Rb2NaAs (P63/mmc) | HSEsol | electron effective mass m*: 0.13 mₑ
InBiS (C2/m), 2D sheet, 5-layer | r2SCAN+D3(BJ) | electron effective mass m*: 0.16 mₑ
LiAgSb2O4 (Pm) | vdW-DF2 | electron effective mass m*: 1.47 mₑ
ZrPt4S5Se5 (Cm) | HSE06+D3(BJ) | electron effective mass m*: 0.46 mₑ
MgSb2F8 (C2/m) | r2SCAN+D3(BJ) (remark: doubtful) | electron effective mass m*: 1.33 mₑ
BeZnS2 (Pmc2_1) | HSE06 hybrid DFT | electron effective mass m*: 0.38 mₑ
Rb4I7Cl (Amm2) | r2SCAN-L | electron effective mass m*: 1.09 mₑ
Li2TlI3 (P-4m2) | HSE06 hybrid DFT | electron effective mass m*: 0.47 mₑ
CuInS2 (Pna2_1) | r2SCAN+D3(BJ) | electron effective mass m*: 0.09 mₑ [observed: CuInS2 (I-42d): electron mass 0.16 m_e]
SrGeV2O8 (C2/m) | MGGAC (remark: doubtful) | electron effective mass m*: 3.30 mₑ
Mg2Ta4Se3S5 (Pm) | r2SCAN meta-GGA | electron effective mass m*: 0.69 mₑ
Ba4SbAsH2 (Imma) | HSE06 hybrid DFT | electron effective mass m*: 0.27 mₑ
Co4P4Te3Se (Pc) | r2SCAN meta-GGA | electron effective mass m*: 1.29 mₑ
Zr3S2Se4 (C2/m), sheet, 1 layer | r2SCAN+D3(BJ) (remark: doubtful) | electron effective mass m*: 0.47 mₑ
HfZrTiS6 (Cm) | rVV10 (remark: doubtful) | electron effective mass m*: 0.78 mₑ
NaTeAsO5 (P-1) | PBEsol+D3(BJ) | electron effective mass m*: 1.12 mₑ
CsLiTeCl6 (P312) | DFT (PBEsol) | electron effective mass m*: 1.74 mₑ
InGa4AlAs6 (P3) | r2SCAN meta-GGA | electron effective mass m*: 0.06 mₑ
GaS2 (P-1), 2D sheet, 3-layer | HSE06+D3 | electron effective mass m*: 0.35 mₑ
SrMnTeO6 (P312) | r2SCAN meta-GGA | electron effective mass m*: 1.05 mₑ
Cu2HgIn2S5 (Cm) | HISS | electron effective mass m*: 0.15 mₑ
CuBiSeTe (R-3m) | DFT-LDA | electron effective mass m*: 0.06 mₑ
Hg2Al5In3Sb8Te2 (Pm) | DFT (PBEsol) | electron effective mass m*: 0.03 mₑ
CaMgCu4Si2Se6Te2 (Cm) | DFT (PBEsol) | electron effective mass m*: 0.14 mₑ